r²SCAN run on Au₈Cd [I4/mmm, no. 139] finished: V/N = 17.7 A^3/atom
r²SCAN run on Si₂BP [P4̄m2, no. 115] finished: V/N = 15.2 A^3/atom
r²SCAN run on Zr₃NbC₄ [Pm3̄m, no. 221] finished: V/N = 12.6 A^3/atom
r²SCANh run on zinc-blende ZnS [F-43m] finished: V/N = 19.6 A^3/atom; vs experiment: volume 19.78 Å³/atom (diffraction)
r²SCAN+rVV10 run on KCu2S3 [Cmcm] finished: V/N = 20.3 A^3/atom
PBEsol run on Li3V2Sb4 [P63/mmc] finished: V/N = 19.0 A^3/atom
r²SCANh run on NiCrTiS₄ [Imma, no. 74] finished: V/N = 17.4 A^3/atom
rev-vdW-DF2 run on tellurium(II) bromide [P1, no. 1] finished: V/N = 33.1 A^3/atom
r²SCAN+rVV10 run on LiNiSbO4 [Imma] finished: V/N = 11.0 A^3/atom
r²SCAN run on Na₅SiP₃ [P2₁/c, no. 14] finished: V/N = 20.8 A^3/atom
r²SCAN run on monoclinic InVO4 [C2/m] finished: V/N = 13.8 A^3/atom; vs experiment: InVO4 (Cmcm): volume 13.53 Å³/atom (diffraction)
r²SCAN+U run on CaV₄O₉ [P4/n, no. 85] finished: V/N = 12.3 A^3/atom; vs experiment: volume 12.42 Å³/atom (diffraction)
r²SCAN run on Ti₂CoNi [Fm3̄m, no. 225] finished: V/N = 13.4 A^3/atom
r²SCAN run on Mn3Co4Ge6 [Cmm2] finished: V/N = 13.3 A^3/atom
r²SCAN run on Sc2HfN2 [R-3m] finished: V/N = 14.2 A^3/atom
r²SCAN run on W₂B₃ [Imm2, no. 44] finished: V/N = 9.7 A^3/atom